rhombohedral MnHfO3 (space group R-3, #148) (lattice fixed to that of MnPtO3) was studied in MACE-MPA-0 (machine-learned potential) (remark: without LO-TO splitting), where its highest Γ-point phonon frequency equals 644 cm^-1.
tetragonal ZrTi2AgN (space group P4/mmm, #123) (uniaxial [110] strain of +1%) was studied in r2SCAN+D3(BJ)+SOC, where its mean density of states in a window of roughly ±0.2 eV centred on E_F equals 0.784 states/eV per atom, its strain energy equals 1.080 meV/atom and its σ (uniaxial, tension positive) equals 2.400 GPa.
Within SevenNet-l3i5 (machine-learned potential), orthorhombic PtNi3Al4 (space group Cmmm, #65) (remark: doubtful: it relaxed to a cell whose proportions differ from the given one's by over 8%; without LO-TO splitting) is found to have a highest Γ-point phonon frequency of 377 cm^-1.
Within r²SCAN, triclinic NaGaGeSeS3 (space group P1, #1) is found to have a length of lattice vector a of 6.152 angstrom, a b lattice parameter of 6.190 angstrom, a c-axis lattice parameter of 6.313 angstrom, a crystallographic density D_x of 3.217 g/cm3 and a mean distance to the closest neighbouring atom of 2.326 angstrom.
monoclinic V4C2As3P (space group Pm, #6) was studied in BEEF-vdW, where its formation energy per atom equals -0.4 eV per atom.
Within PET-OMat-S (machine-learned potential), hexagonal HfAu2 (space group P6/mmm, #191) (remark: without LO-TO splitting) is found to have a highest Γ-point phonon frequency of 155 cm^-1.
Within r²SCAN, trigonal Rb2LiIrI6 (space group P-3m1, #164) (under 2 GPa pressure) (remark: doubtful: two programs disagree under PBEsol; without LO-TO splitting) is found to have a highest Γ-point phonon frequency of 273 cm^-1.
Within HSE, monoclinic Mg2HfS3O (space group Cm, #8) is found to have a formation energy per atom of -1.9 eV per atom.
Within r2SCAN+SOC, NaGaIn2F6 (space group R-3m) is found to have a conduction-band effective mass of 0.47 m_e.
Within LDA, cubic MnRhPtAl (space group F-43m, #216) (lattice fixed to that of MnCoPtAl) is found to have a magnetization M of 1.1 Bohr magnetons per atom.
tetragonal ZrAg2In4 (space group P4/mmm, #123) was studied in PET-MAD-S 1.6 (machine-learned potential), where its Voigt–Reuss–Hill shear modulus equals 29.06 GPa, its aggregate Young's modulus Y (VRH) equals 76.45 GPa, its elastic tensor component C11 equals 111.0 GPa, its elastic tensor component C12 equals 48.80 GPa, its elastic tensor component C13 equals 46.80 GPa and its elastic tensor component C33 equals 113.7 GPa.
Measurements on Zr3GeO8 (I-42m) find a volume of 10.91 Å³/atom (diffraction). orthorhombic Zr3GeO8 (space group Pmmm, #47) was studied in vdW-DF-cx, where its mean atomic volume equals 12 Å³/atom.
monoclinic K2CdBr2Cl2 (space group C2/m, #12) was studied in LDA, where its conduction-band effective mass equals 0.33 m_e.
In the lab, KMgSb (P4/nmm) shows a = 4.812, c = 8.202 Å (diffraction). tetragonal KMgSb (space group P4/nmm, #129) was studied in r²SCAN, where its length of lattice vector a equals 4.821 angstrom, its c-axis lattice parameter equals 8.252 angstrom, its crystallographic density D_x equals 3.207 g/cm3 and its mean distance to the closest neighbouring atom equals 3.157 angstrom.
tetragonal HfRu2Cd (space group P4/mmm, #123) was studied in r²SCAN, where its mean density of states in a window of roughly ±0.2 eV centred on E_F equals 0.702 states/eV per atom, its mean Fermi speed equals 3.994 10⁵ m/s, its DOS spin polarization near E_F equals -29.34 %, its maximum spin magnetic moment on a single atom equals 0.457 μ_B, its free-carrier plasma energy averaged over all directions equals 4.815 eV and its ω_p (basal plane) equals 4.688 eV.
Within HSE, In4NPAs2 (space group R3m) is found to have a formation energy per atom of -0.1 eV per atom.
orthorhombic VMnIrNi (space group Pmmm, #47) was studied in GGA-PBEsol (remark: doubtful), where its incompressibility equals 242 GPa.
As measured, AlN (F-43m) has a smallest direct gap of 5.93 eV (film, spectroscopic ellipsometry). zinc-blende aluminum nitride (under uniaxial strain of -1.5% in the [111] direction, other dimensions fixed) was studied in HSE, where its calculated E_g (direct) equals 5.624 eV.
monoclinic TlVBr6 (space group C2/m, #12) was studied in HSE (remark: doubtful: it relaxed to a cell whose proportions differ from the given one's by over 8%), where its formation energy per atom equals -0.8 eV per atom.
Within DD-r2SCANH, Ag2BrCl (space group Cmmm) (on the lattice of Na2BrCl) is found to have a calculated energy band gap of 4.1 eV.
Y4Bi3Sb (space group Cmmm) was studied in PET-OMat-S (machine-learned potential), where its Voigt–Reuss–Hill shear modulus equals 27.20 GPa, its aggregate Young's modulus Y (VRH) equals 69.40 GPa, its Poisson's ratio from the Hill-averaged bulk and shear moduli equals 0.276, its longitudinal acoustic velocity (polycrystalline average) equals 3.466 km/s, its transverse elastic wave velocity in the polycrystal equals 1.929 km/s and its elastic-constant Debye temperature T_D equals 202.8 K.
orthorhombic BaO2 (barium peroxide) (space group Immm, #71) was studied in HSE, where its calculated energy band gap equals 4.0 eV.
monoclinic W2AlGaS8 (space group Cm, #8) was studied in GGA-PBEsol, where its calculated energy band gap equals 0.0 eV.
TaNSe (space group R-3m) was studied in r2SCAN+D3(BJ) (remark: doubtful: the gap is so narrow that the bands may be inverted), where its hole conductivity effective mass (directional harmonic mean) equals 0.431 m_e.
Within GGA-PBEsol, tetragonal Sc3In2Al (space group P4/mmm, #123) is found to have a mean density of states in a window of roughly ±0.4 eV centred on E_F of 0.841 states/eV per atom.
monoclinic Ca3Ga2As4 (space group C2/c, #15) was studied in HSE, where its mean atomic volume equals 24 Å³/atom.
La2ZnGe (space group Fm-3m) was studied in GGA-PBEsol, where its bulk resistivity at room temperature equals 48 μΩ cm.
trigonal CaSnF6 (space group P312, #149) (under 4 GPa pressure) was studied in r²SCAN (remark: without LO-TO splitting), where its highest Γ-point phonon frequency equals 614 cm^-1.
Within LDA, rhombohedral CsKBr2 (space group R-3m, #166) (under 3 GPa pressure) is found to have a min. optical phonon freq. at Γ (imag. as negative) of 83.15 cm^-1.
monoclinic MgTiF6 (magnesium hexafluorotitanate) (space group C2/m, #12) was studied in RPA@r2SCAN (remark: doubtful: it includes the strain energy of another functional's geometry), where its formation energy per atom equals -3.6 eV per atom.
rhombohedral Na2SiTeO6 (space group R3, #146) was studied in SevenNet-0 (machine-learned potential), where its Voigt–Reuss–Hill shear modulus equals 41.35 GPa, its aggregate Young's modulus Y (VRH) equals 107.1 GPa, its elastic tensor component C11 equals 224.9 GPa, its elastic tensor component C12 equals 92.25 GPa, its elastic tensor component C13 equals 29.74 GPa and its elastic tensor component C33 equals 108.2 GPa.
Within r²SCAN, rhombohedral Ni3AgAu2In6 (space group R-3, #148) is found to have a mean atomic volume of 20 Å³/atom.